First-principles data

Calculations on HgGa2 in Fm-3m with revPBE yield a V/N of 23.8 Å³/atom.
Calculations on AgPt in P4/mmm with EAM (force field) (remark: doubtful: the cell and its end members may not have kept one structure) yield an enthalpy of mixing ΔH_mix with respect to pure Fm-3m platinum and Fm-3m silver of 241.3 meV per atom.
Calculations on body-centered cubic V with PW91 yield an average DOS within approximately ±0.4 eV of the Fermi level of 1.635 states/eV per atom.
Calculations on alpha-NaFeO2-type KBiS2 with GGA-PBEsol yield a Hill-averaged shear modulus GH of 24.57 GPa, a polycrystalline Young's modulus (Hill) of 61.71 GPa, an elastic stiffness coefficient c11 of 81.04 GPa, an elastic stiffness coefficient c12 of 22.90 GPa and an elastic stiffness coefficient c13 of 26.77 GPa.
Calculations on MoP in P-6m2 (+3% biaxial strain in the (10-10) plane) with vdW-DF yield an average DOS within approximately ±0.2 eV of the Fermi level of 0.452 states/eV per atom, an avg. Fermi velocity vF of 5.443 10⁵ m/s, an orientationally averaged unscreened plasma frequency of 4.963 eV, a (ρλ)_avg over directions of 11.95 10⁻¹⁶ Ω m², a total energy per atom referenced to zero strain of 32.93 meV per atom and an average in-plane stress (tensile positive) of 11.06 GPa.
With r²SCAN, we obtain for fluorite-type LaH2 (-1% biaxial strain in the (001) plane) a basal-plane resistivity due to electron-phonon scattering at 300 K of 20.77 micro-ohm cm, a c-axis resistivity due to electron-phonon scattering at 300 K of 22.11 micro-ohm cm, an EPC constant λ of 0.258 and a 300 K electron mean free path of 8.237 nm. In the lab, unstrained LaH2 (Fm-3m) shows a resistivity of 30 μΩ cm (295 K).
Calculations on cubic InP in F-43m (-1.5% biaxial strain in the (111) plane) with GFN1-xTB (tight binding) yield a V/N of 26.2 Å³/atom. Experiment gives unstrained InP (F-43m) a volume of 25.41 Å³/atom (diffraction).
With GW (G0W0 from PBE), we obtain for KNa2Sb in Fm-3m a calculated Eg (direct) of 1.590 eV. When KNa2Sb (Fm-3m) is measured, the band gap is 1.0 eV (cubic, AlCu2Mn type, p-type).